Computed values

formula; space group; experiment; theory; result
monoclinic Na₂Sn₂O₅; No. 12; -; HSE06; theoretical bandgap energy 2.78 eV
PbMg2CdTeSSe2; P1; -; evGW0@PBEsol; theoretical bandgap energy 2.62 eV
Ge6SiO8; F-43m; -; r2SCAN; atomic volume 16.1 A^3/atom
LiF; Fm-3m; volume = 8.17 Å³/atom (diffraction); PBEsol; atomic volume 8.0 A^3/atom
tetragonal ordered CaCuSb₀.₇₅As₀.₂₅; No. 107; -; LDA; "DOS within ~0.4 eV of E_F 0.138 states/eV per atom; formation energy referenced to the P4/nmm phases of CaCuAs and CaCuSb 3.963 meV per atom"
tetragonal ordered Ga₀.₅Al₀.₅N; No. 123; -; AM05; theoretical bandgap energy 1.10 eV
Cd5S4Se; Cm; -; HSE06; theoretical bandgap energy 1.88 eV
triclinic ZnIn₃PTe₃Se; No. 1; -; HSE06; theoretical bandgap energy 1.53 eV